Computed values

Calculations on Lu2(O2)3 (P63/mmc) (start: r²SCAN) with GW (G0W0@r2SCAN) yield a calculated band gap of 6.40 eV.

With hybrid DFT (HSE06), we obtain for α-Ga<sub>4</sub>GeO<sub>8</sub> (C2/m, monoclinic) a calculated least direct gap of 4.27 eV.

With DFT (r2SCAN), we obtain for perovskite RbCuF<sub>3</sub> (I4/mcm, tetragonal) a spin polarisation of a current along its best direction of 0.0 %, a largest altermagnetic splitting of 0.00 eV, a mean altermagnetic splitting of 0.000 eV and a lead of the best altermagnetic order over the best other of -18.9 meV per magnetic atom.

With r2SCAN+rVV10, we obtain for Co<sub>2</sub>TeSe (Pmmn, orthorhombic) a density of 8.02 g/cm³, an energy above competing phases of 91 meV/atom, a cohesive energy of 3.93 eV/atom and a states at Fermi level of 0.62 per eV per atom.

With hybrid DFT (HSE06), we obtain for Mg2Pb (Fm-3m) a calculated band gap of 0.25 eV.

Calculations on rubidium gadolinium fluoride (Rb<sub>3</sub>GdF<sub>6</sub>) (P-3m1, trigonal) with DFT (r2SCAN) yield a density of 4.48 g/cm³ and a cohesive energy of 4.65 eV/atom.

In the lab, BaZnO2 (P3121) shows a volume of 16.84 Å³/atom (diffraction). Calculations on BaZnO2 (P4/mmm) with DFT (r2SCAN) yield a volume of 15.8 Å³/atom.

With DFT (r2SCAN), we obtain for intermetallic ScNi<sub>2</sub>Al<sub>3</sub> (P4/mmm, tetragonal) a shear modulus of 76 GPa and a Young's modulus of 188 GPa.

Calculations on MoCoP2 (P63/mmc) with DFT (r2SCAN) yield a bulk modulus of 220 GPa.

Experimentally, LiBO2 (P21/c) has an optical gap of 7.56 eV (vacuum-UV transmission cutoff). With r2SCANh, we obtain for LiBO<sub>2</sub> (P2<sub>1</sub>, monoclinic) a calculated band gap of 6.95 eV.

Calculations on KMgZr2F11 (P1) with DFT (r2SCAN) yield a density of 3.61 g/cm³ and a cohesive energy of 5.46 eV/atom.

With DFT (r2SCAN), we obtain for intermetallic Ca<sub>2</sub>ThAl<sub>6</sub> (P6/mmm, hexagonal) a shear modulus of 45 GPa and a Young's modulus of 107 GPa.

Calculations on uranium vanadium sulfide (UVS<sub>3</sub>) (Pnma, orthorhombic) with DFT (r2SCAN) yield a net magnetic moment of 1.00 μB/atom.

With DFT (r2SCAN), we obtain for Er<sub>7</sub>Os<sub>2</sub>Po<sub>2</sub> (Imm2, orthorhombic) (remark: 4f moments left out; the magnetic order is undecided) a largest atomic moment of 0.23 μB, a magnetisation of 0.05 T and a size of the spin polarisation at Fermi level of 19 %.

Calculations on GdNbN<sub>2</sub>S (Cmcm, orthorhombic) with DFT (PBE) yield a density of 6.64 g/cm³, an energy above competing phases of 52 meV/atom, a cohesive energy of 6.22 eV/atom and a states at Fermi level of 0.13 per eV per atom.

Measurements on GeO2 (P42/mnm) find a formation enthalpy of -580.1 kJ/mol (298.15 K). With DFT (r2SCAN), we obtain for rutile GeO2 (P42/mnm) a formation energy of -1.82 eV/atom.

Calculations on potassium lithium nickel oxide (KLiNi<sub>2</sub>O<sub>4</sub>) (Cmcm, orthorhombic) with PBEsol+DMFT at 600 K, paramagnetic yield a largest instantaneous local moment along one axis by DMFT of 1.35 μB and a paramagnet's largest lasting local moment along one axis by DMFT of 1.0 μB.

Calculations on calcium lead oxide (Ca<sub>2</sub>PbO<sub>3</sub>) (P2<sub>1</sub>/m, monoclinic) with r2SCAN+rVV10 yield a shear modulus of 31 GPa and a Young's modulus of 82 GPa.

As measured, Li3BiO3 (P-1) has a volume of 12.51 Å³/atom (diffraction). With DFT (r2SCAN), we obtain for lithium bismuth oxide (Li<sub>3</sub>BiO<sub>3</sub>) (R-3, rhombohedral) a volume of 13.0 Å³/atom.

In experiments on CrF2 (P21/c), the volume is 12.96 Å³/atom (diffraction). Calculations on CrF2 (P21/c) with r2SCAN+U+rVV10 yield a volume of 12.8 Å³/atom.

With r2SCAN+rVV10, we obtain for OsOBr (P2/c) (no spin) a density of 8.91 g/cm³, a cohesive energy of 4.52 eV/atom and a states at Fermi level of 0.513 per eV per atom.

Calculations on Cs<sub>2</sub>SO<sub>4</sub> (P6<sub>3</sub>mc, hexagonal) with hybrid DFT (HSE06) yield a calculated band gap of 7.03 eV.

Calculations on AgBaYTe3 (Cmcm) with r2SCAN+rVV10 yield a formation energy of -1.49 eV/atom.

Calculations on palladium tantalum selenide (PdTa<sub>2</sub>Se<sub>6</sub>) (C2/m, monoclinic) with r2SCAN+rVV10 yield a formation energy of -0.79 eV/atom.

Calculations on lithium copper aluminum selenide (Li<sub>4</sub>CuAlSe<sub>4</sub>) (Pmmn, orthorhombic) with hybrid DFT (HSE06) yield a calculated least direct gap of 3.07 eV.

Calculations on MnFeSe2 (Pccm) with hybrid DFT (HSE06) yield a calculated least direct gap of 2.25 eV.

Experimentally, Cs2O2 (Immm) has a density of 4.74 g/cm³ (powder, X-ray density). With DFT (r2SCAN), we obtain for Cs2O2 (Immm) a density of 4.70 g/cm³, an energy above competing phases of -90 meV/atom and a cohesive energy of 2.91 eV/atom.

With r2SCAN+U, we obtain for lithium copper iron oxide (Li<sub>6</sub>CuFe<sub>2</sub>O<sub>10</sub>) (C2/m, monoclinic) (remark: the magnetic order is undecided) a net magnetic moment of 0.05 μB/atom.

Calculations on Gd2MnFeC4 (Pmm2) with DFT (r2SCAN) yield a formation energy of -0.28 eV/atom.

With DFT (r2SCAN), we obtain for Li7MoTc5O24 (Pmn21) a Bader charge of O of -0.93 e.

With hybrid DFT (HSE06), we obtain for strontium calcium magnesium phosphide (SrCaMgP<sub>2</sub>) (Cmc2<sub>1</sub>, orthorhombic) a volume of 25.2 Å³/atom.

When CsTlCl3 (perovskite) is measured, the optical gap is 2.5 eV (approximate). With HSEsol, we obtain for CsTlCl3 (Fm-3m) a calculated least direct gap of 2.47 eV, a calculated band gap with spin-orbit coupling of 1.70 eV, a density of 4.36 g/cm³ and an energy above competing phases of 7 meV/atom.